Simulation summary

[rev-vdW-DF2] SnHfO3 (No. 148): calculated smallest direct gap = 3.273 eV
[PBEsol+SOC] LiAgCl2 (P4/mmm): calculated smallest direct gap = 3.280 eV
[GW (G₀W₀@LDA)] Al2PAs (P3m1), +1.2% shear strain between [1-100] and [0001]: calculated smallest direct gap = 2.424 eV
[HSE06] cristobalite-like GeSe2 (I-42d): calculated smallest direct gap = 2.230 eV [measured: GeSe2 (P21/c): band gap 2.74 eV (at an unstated temperature)]
[HSE06] ordered CdSe0.5Te0.5 (No. 160): calculated smallest direct gap = 1.090 eV
[PBE+D4] AlB5P6 (No. 187): calculated smallest direct gap = 0.615 eV
[HSEsol] Sr2TiPbO6 (Amm2), at 3 GPa: calculated smallest direct gap = 3.006 eV
[HSE06@PBE] Sr2HfPbO6 (No. 38): calculated smallest direct gap = 3.065 eV
[PBE] InBPSb (No. 160): calculated smallest direct gap = 0.519 eV
[SCAN] AsTaO4 (No. 65), P-1 starting geometry: calculated smallest direct gap = 1.383 eV
[revTPSS] Ga2ScB3N6 (No. 156): calculated smallest direct gap = 2.308 eV
[GW (G₀W₀@PBEsol)] cubic BaZrO3 (No. 221): calculated smallest direct gap = 4.914 eV [measured: smallest direct gap 5.3 eV (cubic perovskite, Γ-Γ)]